Calculated properties

α-MnTe, (0001)-plane biaxial strain: -2% by SevenNet-l3i5 (machine-learned potential) (remark: doubtful: it relaxed to a cell whose proportions differ from the given one's by over 8%) => volume per atom 22 Å^3/atom; vs measured: unstrained MnTe (P63/mmc): volume = 24.89 Å³/atom (diffraction)
In₅P₃As₂ in Cm, [001] axis strained uniaxially by -1.5% by DFT (r2SCAN) => volume per atom 27 Å^3/atom
D022 NbAl₃ by DFT (r2SCAN) => volume per atom 16 Å^3/atom
AgSnF₆ in P1̄ by DFT-PBEsol => volume per atom 14 Å^3/atom; vs measured: volume = 14.73 Å³/atom (diffraction)
Al₂CS in R3̄m, [11̄00] axis strained uniaxially by -1% by DFT-PBE => volume per atom 12 Å^3/atom
TaCoCr in P3m1 by DFT-PBE => volume per atom 14 Å^3/atom
HfTiSe₄ in Cmmm, P = 6 GPa by MACE-MPA-0 (machine-learned potential) => volume per atom 23 Å^3/atom
GeSiO₄ in Fmmm by PET-OMat-S+D3(BJ) (machine-learned potential) => volume per atom 20 Å^3/atom
Ge₂Sb₂Te₅ in Cm, [001] axis strained uniaxially by +3% by DFT-PBE => volume per atom 33 Å^3/atom
EuH₂ in Pnma, (001)-plane biaxial strain: -1.5% by DFT-PBEsol => volume per atom 12 Å^3/atom; vs measured: unstrained EuH2 (Pnma): volume = 14.20 Å³/atom (diffraction)
Al₂NP in P3m1 by DFT-PBE => volume per atom 15 Å^3/atom
L10 NiFe in P4/mmm, +3% biaxial strain in the (110) plane by DFT-PBEsol => volume per atom 11 Å^3/atom; vs measured: unstrained NiFe (P4/mmm): volume = 11.49 Å³/atom (diffraction)
Si₆C₄SnGe in P1, (001)-plane biaxial strain: +0.5% by DFT-PBEsol (remark: doubtful: it relaxed to a cell whose proportions differ from the given one's by over 8%) => volume per atom 14 Å^3/atom
CrMnIr₂B₂ in Amm2 by DFT-PBE => volume per atom 11 Å^3/atom
GaAlN₂ in P3m1, (0001)-plane biaxial strain: -0.5% by DFT-PBE => volume per atom 11 Å^3/atom
FeBiI in Pmn21 by PET-OMat-S (machine-learned potential) => volume per atom 25 Å^3/atom
SiO₂ in C2/c, (001)-plane biaxial strain: -2.25% by PBE+D3 => volume per atom 14 Å^3/atom; vs measured: unstrained SiO2 (C2/c): volume = 17.22 Å³/atom (diffraction)
Bi₂CrNiO₆ in P4mm by SevenNet-0 (machine-learned potential) => volume per atom 13 Å^3/atom
δ′-Ti₂N by DFT-PBEsol => volume per atom 12 Å^3/atom; vs measured: volume = 12.58 Å³/atom (diffraction)
Fe₂PtPd in Pmmm by SevenNet-0 (machine-learned potential) => volume per atom 14 Å^3/atom
Mo₄Al₂CO in P3̄m1 by MACE-MPA-0 (machine-learned potential) => volume per atom 14 Å^3/atom
ScGaO₃ in R3̄ by DFT-PBE => volume per atom 11 Å^3/atom
EuRu₂GaAs in I4mm, (001)-plane biaxial strain: -0.75% by MACE-MPA-0 (machine-learned potential) => volume per atom 19 Å^3/atom
rock-salt LaTe by PW91 => volume per atom 34 Å^3/atom; vs measured: volume = 33.11 Å³/atom (diffraction)